Computed values

Au3Cr in Pm-3m, keeping the CrIr3 lattice by PBEsol+SOC -> magnetic moment per atom 1.11 μB per atom
ErNaSe2 in R-3m by r2SCAN meta-GGA -> magnetic moment per atom 0.75 μB per atom
Fe2Ga3Mn3Ni3Ru in Imm2 by DFT (PBEsol) -> magnetic moment per atom 1.00 μB per atom
CaMgVI6 in P312 by rVV10 -> magnetic moment per atom 0.33 μB per atom
CoGaMg in I4mm, keeping the MgRuGa lattice by HSE06 hybrid DFT -> magnetic moment per atom 0.53 μB per atom
FeGa2Te4 in P-42m, under uniaxial strain of -3.6% in the [001] direction by HSE06 hybrid DFT (remark: not the ground state) -> magnetic moment per atom 0.57 μB per atom
Cu3Au-type MnPt3, +1.6% (110) biaxial strain, out-of-plane dimension fixed by PBEsol+SOC -> magnetic moment per atom 1.05 μB per atom; vs experimental value: unstrained MnPt3 (Pm-3m): saturation moment per atom = 1.01 μB
Co3Nb in Fmmm by PBEsol+SOC -> magnetic moment per atom 0.56 μB per atom; vs experimental value: Co3Nb (C15, Fd-3m): saturation moment per atom = 0.128 μB